Calculated properties

At the rVV10 level, C₁₀H₁₀AgN₂S₈ (space group #2) shows a mean atomic volume of 13.1 A^3/atom.

According to HSE06+D3, ZrSn₃Se₈ (space group #164) (+2.25% shear strain between [11-20] and [0001]) has a calculated minimum direct band gap of 1.002 eV, a strain energy per atom of 0.276 meV/atom and a stress in shear of 0.139 GPa.

At the DFT-PBEsol level, Tl₂MnF₆ (space group #164) shows a Θ_D (elastic) of 146.4 K.

According to DFT-r2SCAN, BaSr2Mg3O6 (space group C2) has a mean atomic volume of 15.8 A^3/atom.

According to TASK, Co₃Ni₃GeSi₅ (space group #25) has a total magnetic moment per atom of 0.13 Bohr magnetons per atom.

At the DFT (LDA) level, CO₂-V shows a calculated E_g of 7.47 eV.

According to DFT-PBEsol, CaMg2CdTe3Se (space group Cmcm) has a mean atomic volume of 26.3 A^3/atom.

According to DFT-PBEsol, SrVSbO₆ (space group #2) (P-1 order with 33% unlike pairs) has a mean atomic volume of 13.9 A^3/atom.

At the HSE06+D3 level, C₂₀H₁₆Br₂ (space group #2) (at 1.5 GPa) shows a mean atomic volume of 9.6 A^3/atom. In the lab, C20H16Br2 (P-1) at ambient pressure shows a volume of 10.60 Å³/atom (133 K, diffraction).

According to HSEsol, ordered Zn₀.₅Hg₀.₅S (space group #11) has an electron band mass of 0.20 m_e.

At the DFT-r2SCAN level, InHfZr2N4 (space group P2/m) shows a mean atomic volume of 12.1 A^3/atom.

At the SevenNet-l3i5+D3(BJ) (machine-learned potential) level, CBr₂OS (space group #14) (remark: doubtful: it relaxed to a cell whose proportions differ from the given one's by over 8%) shows a ΔH_f of -0.43 eV per atom.

At the DFT-r2SCAN level, GaBiSe₂ (space group #166) shows a crystallographic density D_x of 6.880 g/cm3, a mean NN distance of 2.976 Å, an a-axis length of 4.211 Å, a unit-cell edge length c of 20.59 Å and a mean Se-site bond distance (CN = 6) of 2.976 Å.

According to DFT-PBEsol, a 2D form of ordered AlTe₀.₅Se₀.₅ has a calculated minimum direct band gap of 1.860 eV.

At the DFT-PBEsol level, Ba₃HfZr₂P₆ (space group #12) shows a Θ_D (elastic) of 325.8 K.

According to rVV10, C₂₀H₁₀N₂ (space group #2) (at 4 GPa) (remark: doubtful: the cell isn't fully relaxed; without LO-TO splitting) has a highest phonon wavenumber at q = 0 (without LO–TO splitting) of 3186 1/cm.